B3LYP gives rock-salt EuTe (space group Fm3̄m) a volume of 38.2 A^3/atom. As measured, it has a volume of 35.68 Å³/atom (diffraction).
vdW-DF3-opt2 gives GdAg₂ (space group I4/mmm) a spin magnetic moment of Gd of 6.98 μB.
r2SCANh predicts that rock-salt CrN (space group Fm3̄m) has a volume of 8.9 A^3/atom. In experiments on it, the volume is 8.92 Å³/atom (diffraction).
revTPSS gives Ba₃ThSe₇ (space group Imm2) a length of lattice vector a of 5.829 Å, a b-axis length of 12.507 Å and a lattice constant c of 9.549 Å.
OFR2 gives full-Heusler Ni₂NbGa a formation energy from the elements of -0.36 eV/atom.
r2SCANh gives Rb₃Ti₃O(PO₄)₃(P₂O₇) (space group Pca2₁) a formation energy from the elements of -2.79 eV/atom.
r2SCANh predicts that aragonite (CaCO₃) has a volume of 11.2 A^3/atom. In the lab, CaCO3 (Pnma) shows a volume of 11.35 Å³/atom (diffraction).
r²SCAN gives yttrium gallium garnet (Y₃Ga₅O₁₂) a G (polycrystalline average) of 90.0 GPa, a polycrystalline elastic modulus E of 231 GPa, a Poisson's ratio of a randomly oriented polycrystal of 0.281, a stiffness matrix element C11 of 288 GPa, a stiffness matrix element C12 of 119 GPa and a stiffness matrix element C13 of 119 GPa. Experimentally, it has a shear modulus of 92 GPa (garnet, single crystal, average from measured elastic constants, Brillouin scattering), a Young's modulus of 235 GPa (garnet, single crystal, average from measured elastic constants, Brillouin scattering), a Poisson's ratio of 0.28 (garnet, single crystal, average from measured elastic constants, Brillouin scattering), a C11 of 290.3 GPa (ultrasonic velocities) and a C12 of 117.3 GPa (ultrasonic velocities).
r²SCAN predicts that LuCo₃B₂ (space group P6/mmm) has an energy of cohesion of 5.59 eV/atom.
PET-OMATPES (a learned potential that was trained on r2SCAN), at its own relaxed structure and not DFT's gives tetragonal PdS a formation energy from the elements of -0.46 eV/atom. In the lab, it shows a formation enthalpy of -75 kJ/mol.
r2SCAN+U predicts that Li₃NiCoMnO₆ (space group C2) has a spin magnetic moment of Ni of 1.67 μB and a spin magnetic moment of Mn of 2.66 μB.
r2SCAN+rVV10 gives monoclinic CsH₂PO₄ (space group P2₁/m) a length of lattice vector a of 4.884 Å, a b-axis length of 6.207 Å, a lattice constant c of 7.721 Å and a lattice parameter β of 107.40 °. Experimentally, it has a = 7.912, b = 6.383, c = 4.88 Å (X-ray diffraction, on the paper's own axes).